Computed values

Within DFT-HSE06, LuScV<sub>2</sub>O<sub>8</sub> (I-4) is found to have a volume of 10.9 Å³ per atom.

wurtzite GaP was studied in DFT-r2SCAN, where its volume equals 20.2 Å³ per atom. Experimentally, GaP (F-43m) has a volume of 20.24 Å³/atom (diffraction).

Ag5Al (P-3m1) was studied in PET-OMat-S (machine-learned potential), where its volume equals 17.5 Å³ per atom.

Within PET-MAD-S 1.6 (machine-learned potential), La<sub>3</sub>Rh<sub>2</sub>AgIn<sub>3</sub> (P-62m) is found to have a volume of 23.8 Å³ per atom.

Zr<sub>4</sub>CuNi (I422) was studied in r2SCAN+rVV10, where its volume equals 18.4 Å³ per atom.

In<sub>3</sub>Ga<sub>2</sub>AsNSb<sub>3</sub> (P1) was studied in N12, where its volume equals 26.1 Å³ per atom.

Within DFT-PBEsol, YSc<sub>3</sub>Ni<sub>4</sub> (R-3m) is found to have a volume of 16.1 Å³ per atom.

Within rMS-RPBEl, Mg6SeSTe4 (No. 8) is found to have a volume of 31.4 Å³ per atom.

Within DFT-r2SCAN, HfTiTa<sub>2</sub>Ge<sub>2</sub> (I4mm) is found to have a volume of 17.7 Å³ per atom.

Ni<sub>2</sub>P<sub>2</sub>O<sub>7</sub> (C2/m) was studied in DFT-PBEsol (remark: not the ground state), where its volume equals 10.3 Å³ per atom. As measured, Ni2P2O7 (P21/c) has a volume of 10.68 Å³/atom (diffraction).

In<sub>4</sub>Se<sub>3</sub>S (P1) was studied in HSE06+D3 (remark: doubtful: it relaxed to a cell whose proportions differ from the given one's by over 8%), where its volume equals 27.6 Å³ per atom.

Within DFT-r2SCAN, Ga4BP4Sb (R3m) is found to have a volume of 20.1 Å³ per atom.

Pb<sub>3</sub>STe<sub>2</sub> (C2/m) was studied in DFT-r2SCAN, where its volume equals 32.1 Å³ per atom.

Within DFT-r2SCAN, MgWN2 (P63/mmc) is found to have a volume of 9.7 Å³ per atom.

Within PET-OMat-S (machine-learned potential), V<sub>7</sub>W<sub>2</sub>Mo<sub>2</sub> (C2/m) is found to have a volume of 14.3 Å³ per atom.

BaCaZnAs<sub>2</sub> (Cmc2<sub>1</sub>) was studied in DFT-PBEsol, where its volume equals 25.9 Å³ per atom.

Ta<sub>4</sub>Mn (I4/m) was studied in DFT-r2SCAN, where its volume equals 16.6 Å³ per atom.

Within EAM (force field), Fe<sub>8</sub>Ni (I4/mmm) is found to have a volume of 11.5 Å³ per atom.

Rb<sub>4</sub>SiO<sub>4</sub> (P-1) was studied in MACE-MPA-0 (machine-learned potential), where its volume equals 20.9 Å³ per atom.

Within PET-MAD-S 1.6+D3(BJ) (machine-learned potential), SbSe<sub>2</sub> (C2/m) is found to have a volume of 27.6 Å³ per atom.

Within PET-OMat-S (machine-learned potential), Cd2Zn4S2TeSe3 (C2) is found to have a volume of 22.7 Å³ per atom.

Within MS-PBEl, CaPt<sub>3</sub>Ga<sub>2</sub> (P6/mmm) is found to have a volume of 17.7 Å³ per atom.

TeSePtS6 (Cm) was studied in rev-vdW-DF2 (remark: doubtful: it relaxed to a cell whose proportions differ from the given one's by over 8%), where its volume equals 21.9 Å³ per atom.

Within DFT-r2SCAN, CdHg<sub>3</sub>Sn<sub>2</sub>Si<sub>2</sub>P<sub>8</sub> (C2) is found to have a volume of 23.4 Å³ per atom.